Simulation summary

| Crystal | Space group | Case | measured | Theory | Remark | Result |
|---|---|---|---|---|---|---|
| EuSc4O6 | Cmcm | - | - | r2SCAN | - | shear modulus of elasticity 85 GPa; E 218 GPa |
| Gd4Bi2O9 | P-3m1 | - | - | r2SCAN | - | magnetic moment 0.0 μB/atom |
| Ba5V3O12F | P63/m | interstitial H | - | derived from HSE06, and from the study of a defect (r2SCAN, against HSE06's band edges) | - | energy of formation of singly positively charged hydrogen with the Fermi energy at the hydrogen donor level 1.74 eV |
| ScNi5 | F-43m | - | ScNi5 (P6/mmm): volume 12.34 Å³/atom (diffraction) | r2SCAN | - | mean atomic volume 12 Å^3/atom |
| Be3WN4 | P6_3mc | - | - | r2SCAN | - | shear modulus of elasticity 117 GPa; E 293 GPa |
| TaPt2(101) surface | Pnma | - | - | r2SCAN | - | WF 4.7 eV |
| Cu2WO4 | C2/c | - | Cu2WO4 (P1): volume 12.58 Å³/atom (diffraction) | r2SCAN | - | mean atomic volume 13 Å^3/atom |
| Tl4Al2SiTe2S5 | P-1 | - | - | G0W0@r2SCAN | - | calculated G0W0 band gap 1.58 eV |
| BaTeS3 | Pnma | - | - | r2SCAN | - | mean atomic volume 29 Å^3/atom |
| MoRh2Pt6 | P-31m | - | - | r2SCAN | - | calculated VBM–CBM gap 0.0 eV |
| Cs2HfO3(100) surface | Cmcm | - | - | r2SCAN+rVV10 | - | surface energy 0.3 J/m^2 |
| Ca2Sn5Te8(101) surface | P4/mmm | - | - | r2SCAN+rVV10 | - | surface energy 0.4 J/m^2 |
| TiTaReIn | P4/nmm | - | - | r2SCAN | - | magnetic moment 0.0 μB/atom |
| TiAl2Ge(112) surface | I4/mmm | sites: 1 | - | RPA, on RPBE's structures | - | ΔE_Cl* (RPA) -1.20 eV; ΔE_ads of OH at the RPA level -1.15 eV; E_ads(Cl) − E_ads(OH) (RPA) -0.05 eV |
| Ti21W2O48 | Pmm2 | - | - | r2SCAN+U | - | mean atomic volume 11 Å^3/atom |
| CsGaSb4Si2Se12 | P-42c | - | - | r2SCAN+rVV10 | - | magnetic moment 0.0 μB/atom |
| PdGe7V16O48 | P-1 | - | - | r2SCAN+U | - | volumetric mass density 4.98 g/cm3; formation energy ΔE_cp relative to the most competing phases 51 meV atom⁻¹ |
| Bi2Hf24Zr11Ge11O96 | P1 | - | - | r2SCAN | - | formation energy -3.2 eV atom⁻¹ |
| InGaS2 | Cmc2_1 | - | - | r2SCAN+rVV10 | - | magnetic moment 0.0 μB/atom |
| Ca2BN2H | P2_1/m | - | - | r2SCAN | - | magnetic moment 0.0 μB/atom |
| HfNi3 | I4/mmm | (100) surface, no spin | - | r2SCAN | - | WF 4.3 eV |
| Re8OsSiAs20(100) surface | C2/m | - | - | r2SCAN | on (100), next to Os | activation barrier E_a for H2(ads) dissociation calculated with the r2SCAN functional 0.08 eV; DFT-r2SCAN transition-state energy for bond cleavage in H2 -0.29 eV; final-state energy for H2 dissociation onto adjacent sites (r2SCAN) -0.31 eV |
| Ba4Nd2Cu5TaO14(120) surface | Pmm2 | - | - | r2SCAN | - | surface energy 1.1 J/m^2 |
| Re5RuN2 | P2/m | - | - | r2SCAN | - | shear modulus of elasticity 216 GPa; E 549 GPa |
| ZnHfTa2O8 | C2/c | - | - | HSE06 | without LO-TO splitting | highest-frequency Γ mode without LO–TO splitting 860 cm-1 |
| SiC | Pnnm | - | - | the study of doping limits (r2SCAN, against HSE06's band edges) | - | lowest Fermi level attainable by p-type doping, referenced to the VBM -0.59 eV; CBM energy minus n-type Fermi-level pinning energy -0.82 eV; larger of the doping-limit offsets E_C − E_lim(n) and E_lim(p) − E_V -0.59 eV |
| Sc3Hf2Ga3 | P6_3/mcm | - | - | r2SCAN | - | volumetric mass density 7.11 g/cm3; formation energy ΔE_cp relative to the most competing phases 39 meV atom⁻¹; atomization energy per atom 4.70 eV atom⁻¹; density of states at the Fermi level 0.87 per eV per atom |
| Pb3Ir4O14(10-11) surface | R-3m | - | - | r2SCAN | - | surface energy 1.1 J/m^2 |
| Rb2O | R-3m | - | Rb2O (Fm-3m): volume 25.52 Å³/atom (diffraction) | HSE06+D3 | - | mean atomic volume 30 Å^3/atom |
| Zr4NiPd11 | Amm2 | - | - | r2SCAN | - | formation energy -0.8 eV atom⁻¹ |
| Cs6Pb5GaBr18(01-2) surface | P-1 | - | - | r2SCAN+rVV10 | - | surface energy 0.2 J/m^2 |
| Ba2Nb5HO9 | P4/mmm | - | - | r2SCAN | - | formation energy -2.7 eV atom⁻¹ |